DFT results

## Ti2BC, thin (100)-oriented layer, approximately 9 Å thick, indexed in the ordered unit cell, with Zr on the outermost Ti sites
PBE results
E_vac − EF: 3.1 eV

## Sb, thin (0001)-oriented layer, thickness: approx. 15 Å
PBEsol results
E_vac − EF: 4.3 eV

## ordered MnSe0.5Te0.5(11-20) surface in #160, 4.2 Å slab
PBEsol results
remark: not the ground state; doubtful
E_vac − EF: 4.4 eV

## TaWMo2(110) surface in #225, 6.7 Å slab
optB88-vdW results
E_vac − EF: 4.9 eV

## rocksalt LuS(001) surface, 10.6 Å slab
PBE results
E_vac − EF: 2.3 eV

## ordered Sc0.6In0.4N(100) surface in #12, 4.6 Å slab
PBE results
E_vac − EF: 5.0 eV

## Cr3TaCN3 in P3m1, (11-20) surface, 6.9 Å film
PBE results
remark: doubtful
E_vac − EF: 3.9 eV

## LuGa3(111) surface in #221, 12.0 Å slab
r2SCAN results
remark: doubtful
E_vac − EF: 4.1 eV

## hcp Co in P63/mmc, (0001) surface, 9.9 Å film
PBEsol results
E_vac − EF: 5.1 eV
lab value: work function 5.2 eV (single crystal, (0001) face, angle-resolved photoemission)

## NiSbSe(001) surface in #198, 9.0 Å slab
PBEsol results
E_vac − EF: 4.6 eV

## AsNbS4 in Cm, sheet, 1 layer
LDA results
remark: doubtful
E_vac − EF: 6.0 eV

## VMoN2(11-20) surface in #194, 4.2 Å slab
LDA results
E_vac − EF: 4.2 eV

## SnGeBi4Se8 in Cm, sheet, 2 layers
rev-vdW-DF2 results
remark: doubtful
E_vac − EF: 5.8 eV

## β-Sn(100) surface, 8.9 Å slab
PBE results
E_vac − EF: 4.1 eV
lab value: work function 4.4 eV ((100) face)

## NiAl in C2/m, (100) surface, 5.3 Å film
PBEsol results
E_vac − EF: 4.5 eV
lab value: NiAl (Pm-3m): work function 4.8 eV (single crystal, (110) face)

## WAs2(110) surface in #12, 12.4 Å slab
r2SCAN results
E_vac − EF: 4.9 eV

## MgIn5, thin (10-10)-oriented layer, ~10 Å slab cut parallel to {11-20} of the hexagonal parent structure, with Ag occupying the outermost In sites
PBE results
E_vac − EF: 3.9 eV

## Ta3WMo2(010) surface in #38, 4.8 Å slab
r2SCAN results
E_vac − EF: 3.8 eV

## TaVC in P3m1, (11-20) surface, 6.1 Å film
PW91 results
E_vac − EF: 3.6 eV

## TiAlO3(11-20) surface in #161, 7.4 Å slab
LDA results
E_vac − EF: 4.0 eV

## CsCl-type RuSi(110) surface in #221, 4.2 Å slab
LDA results
E_vac − EF: 5.2 eV

## HfC, (110) film, about 10 Å thick, with S for the outermost C
LDA results
E_vac − EF: 3.9 eV

## AuGaAl(110) surface in #216, 8.6 Å slab
PBE results
E_vac − EF: 4.6 eV

## Hf, thin (10-10)-oriented layer, thickness: approx. 11 Å
r2SCAN results
E_vac − EF: 3.9 eV